| compound | space group | case | method | atomic volume [Å^3/atom] | observed |
|---|---|---|---|---|---|
| CdY2Ag | Fm-3m | - | DFT-PBEsol | 24.0 | - |
| MgHg5Se4Te2 | P3m1 | -2% biaxial strain in the (0001) plane | LC-ωPBE | 28.6 | - |
| tetragonal Fe$_{4}$Ga$_{3}$ | I4/mmm, no. 139 | - | DFT (r2SCAN) | 12.9 | - |
| monoclinic TlHfS$_{2}$Cl | P2$_{1}$/m, no. 11 | uniaxial strain ε = -3% along [010] | OFR2 | 25.1 | - |
| SnGe2Si5 | P3m1 | - | MS1 | 22.4 | - |
| rhombohedral KCu$_{4}$P$_{3}$ | R$\bar{3}$m, no. 166 | - | optB86b-vdW | 17.4 | - |
| cubic SrPdAg$_{4}$ | F$\bar{4}$3m, no. 216 | - | hybrid DFT (HSE06) | 20.6 | - |
| WTiSn2S8 | C2/m | - | hybrid DFT (HSE06) | 22.5 | - |
| monoclinic ordered Rb$_{0.5}$Cs$_{0.5}$AgAuP | C2, no. 5 | - | DFT-PBEsol | 31.2 | - |
| tetragonal TaHfW$_{4}$Mo$_{2}$ | P$\bar{4}$m2, no. 115 | - | r²SCAN+D3(BJ) | 16.3 | - |
| In4BAs2PSb2 | Cm | - | r²SCAN+D3(BJ)-ATM | 26.5 | - |
| half-Heusler TiPtGe | - | - | optB86b-vdW | 17.7 | - |
| orthorhombic CuNCO | Cmcm, no. 63 | - | r²SCAN+D4 | 12.7 | - |
| Al6As5Sb | C222 | at 3 GPa | DFT-PBEsol | 23.0 | - |
| trigonal Te | P3$_{1}$21, no. 152 | at a pressure of 1 GPa | B1WC | 31.5 | Te (P3221) at ambient pressure: volume 33.77 Å³/atom (diffraction) |
| chalcopyrite ZnSnAs$_{2}$ | - | - | HSE12s | 25.5 | volume 25.04 Å³/atom (diffraction) |
| Sc2SnO5 | Cmc21 | - | rigid-ion Morse (force field) | 12.1 | - |
| monoclinic SrGeAs$_{2}$O$_{8}$ | C2/m, no. 12 | - | MACE-MPA-0 (machine-learned potential) | 13.9 | - |
| trigonal Sn$_{3}$S$_{2}$Se$_{4}$ | P$\bar{3}$m1, no. 164 | - | DFT (LDA) | 23.6 | - |
| Sc4InSnC2 | P-6m2 | - | DFT (r2SCAN) | 18.4 | - |
| monoclinic Ni$_{5}$PtB$_{6}$ | Cm, no. 8 | - | HISS | 9.0 | - |
| IrRh | P-6m2 | - | MACE-MPA-0 (machine-learned potential) | 14.2 | - |
| BaAuGe3 | I4mm | - | SevenNet-l3i5 (machine-learned potential) | 23.6 | - |
| Au2AgIn2Sn | P-4m2 | -0.75% biaxial strain in the (001) plane | hybrid DFT (HSE06) | 23.2 | - |